NiAgIn4 [P4/mmm, #123] was studied in r²SCAN, where its average volume per atom equals 22 A^3/atom.

Within r²SCAN, NbTi3C2Si2 [Pmm2] is found to have an E_form of -0.3 eV atom⁻¹.

NbMoPd [P4/nmm, #129] was studied in PBEsol+SOC, where its near-Fermi-level density of states (DOS, window half-width ≈ 0.2 eV) equals 0.691 states/eV per atom.

Measurements on PdCu (Pm-3m) find a resistivity of 5.48 μΩ cm (polycrystal, 295 K, resistometry). PdCu [R-3m, #166] was studied in GGA-PBEsol, where its basal-plane ρ_e-ph at room temperature equals 2.654 uOhm cm, its phonon contribution to the c-axis resistivity at room temperature equals 2.709 uOhm cm, its λ_e-ph equals 0.116 and its electron MFP at room temperature equals 34.85 nm.

Within HSE, Ba4BiSb3O10 [P1, #1] is found to have a v_L (polycrystal) of 3.292 km s⁻¹, a polycrystalline transverse sound velocity of 1.834 km s⁻¹ and a Debye temperature (elastic) of 229.4 K.

Within rVV10, SiSSe [Cmmm] (at 8 GPa) is found to have a theoretical VBM–CBM gap of 1.1 eV.

Cs2Ge2O3 [R-3m] was studied in GAM, where its Debye temperature (elastic) equals 223.0 K.

Within HSE, CsYIn2Cl6 [R3, #146] is found to have an average volume per atom of 38 A^3/atom.

Within r2SCAN+D3(BJ), YHAt2 [P63/mmc, #194] is found to have an average volume per atom of 28 A^3/atom.

Hg2CdSeTe2 [Imm2, #44] (at 3 GPa) was studied in r2SCANh+SOC, where its average volume per atom equals 31 A^3/atom.

W2TiMoSe8 [Pmm2, #25] (+1.5% shear strain between [010] and [100]) was studied in HSEsol+SOC, where its theoretical VBM–CBM gap equals 0.0 eV.

Within r²SCAN, Mg4SeTe3 [R3m, #160] (-1.6% biaxial strain in the (0001) plane) is found to have an energy relative to the unstrained structure of 3.743 meV per atom and an average in-plane stress (σ_xx + σ_yy)/2 (tensile > 0) of -1.196 GPa.

Within HSE, BaSnZnSb2 [Cmc21, #36] is found to have a Debye temperature (elastic) of 201.4 K.

nine-layer rhombohedral barium ruthenate (+5.4% shear strain between [1-100] and [11-20]) was studied in HISS, where its theoretical VBM–CBM gap equals 0.0 eV.

LaRuRh [Imma, #74] was studied in GGA-PBEsol, where its E_form equals -0.4 eV atom⁻¹.

Sn2SSe2Te [P3m1, #156] was studied in rMS-RPBEl, where its near-Fermi-level density of states (DOS, window half-width ≈ 0.2 eV) equals 0.205 states/eV per atom.

CsBrF2 [Pnnm, #58] (+1.5% biaxial strain in the (010) plane) was studied in GGA-PBEsol, where its minimum optical phonon frequency ω_min at the Γ point (imaginary modes negative) equals 25.89 cm⁻¹, its relative permittivity ε_r (electronic contribution, averaged over directions) equals 2.354 and its long-wavelength index of refraction (isotropic average) equals 1.534.

Within r²SCAN, Os6AlSi [P4/mmm] (remark: without LO-TO splitting) is found to have a top zone-centre optical mode of 299 cm⁻¹.

Ni3InSn2 [P6/mmm, #191] (+3% biaxial strain in the (0001) plane) was studied in r²SCAN, where its near-Fermi-level density of states (DOS, window half-width ≈ 0.2 eV) equals 0.355 states/eV per atom, its energy relative to the unstrained structure equals 22.01 meV per atom and its average in-plane stress (σ_xx + σ_yy)/2 (tensile > 0) equals 6.360 GPa.

InGa2Al2Sb5 [Cm] was studied in PET-OMat-S (machine-learned potential) (remark: without LO-TO splitting), where its top zone-centre optical mode equals 301 cm⁻¹.

Within mBEEF, ScGaAl2N4 [Pm, #6] (at 8 GPa) is found to have an average volume per atom of 11 A^3/atom.

Within PET-OMAD-S (machine-learned potential), LaYZn2In2 [P-3m1] is found to have a minimum optical phonon frequency ω_min at the Γ point (imaginary modes negative) of -30.02 cm⁻¹.

Within TM, HfAsN [P4/nmm, #129] is found to have a near-Fermi-level density of states (DOS, window half-width ≈ 0.2 eV) of 0.094 states/eV per atom.

Within LDA, TaCo2In [Fm-3m, #225] (remark: doubtful) is found to have an E_form of -0.2 eV atom⁻¹.

When unstrained BaNiO3 (P63/mmc) is measured, the volume is 13.20 Å³/atom (diffraction). hexagonal perovskite barium nickelate (-2% uniaxial strain along [0001]) was studied in SevenNet-0 (machine-learned potential), where its average volume per atom equals 13 A^3/atom.

BaPdPbSi2 [I4mm, #107] was studied in rSCAN, where its E_form equals -0.4 eV atom⁻¹.

Within optB88-vdW, Rb2LuSbTe4 [P2/m] is found to have an E_form of -1.0 eV atom⁻¹.

Ge2BiSbS5 [Cm, #8] (on the lattice of Ge2BiSbSe5) was studied in HSE, where its theoretical VBM–CBM gap equals 0.9 eV.

Within AM05, GaAlBP3 [P3m1] (-0.75% biaxial strain in the (0001) plane) is found to have a theoretical VBM–CBM gap of 0.7 eV.

Within GGA-PBEsol, CoAlSi [P21/m, #11] (remark: without LO-TO splitting) is found to have a top zone-centre optical mode of 459 cm⁻¹.

Within r²SCAN, KNaAsH [P3m1, #156] (on the lattice of KNaPH) is found to have a mean nearest-neighbour distance of 2.222 Å and an average As-site bond length (first coordination sphere) of 1.541 Å.

CdZnSnSe4 [I-4] (-1% biaxial strain in the (001) plane) was studied in r²SCAN, where its minimum optical phonon frequency ω_min at the Γ point (imaginary modes negative) equals 58.61 cm⁻¹, its relative permittivity ε_r (electronic contribution, averaged over directions) equals 6.984 and its long-wavelength index of refraction (isotropic average) equals 2.643.